DFT results

AlTi₃ (P6₃/mmc) by EAM (force field) => cell volume per atom 18 A^3/atom; vs measured: volume = 16.72 Å³/atom (300 K, diffraction)
InGa₃Ba (Fmm2) by r²SCAN-L => density of states N(E) averaged over approximately EF ± 0.4 eV 0.292 states/eV per atom
Sc5CuS8 (F-43m) by r2SCAN => enthalpy of formation -2.0 eV atom⁻¹
AlMn (Pm3̄m), +1% equibiaxial strain in (111) by HSE06 => density of states N(E) averaged over approximately EF ± 0.2 eV 0.316 states/eV per atom, DOS spin polarization near EF -57.24 %, largest local magnetic moment (spin contribution) 3.924 μB, strain energy 2.524 meV/atom, average in-plane stress (tensile positive) 2.695 GPa; vs measured: unstrained AlMn (τ, P4/mmm): ordered moment = 1.94 μB (for Mn)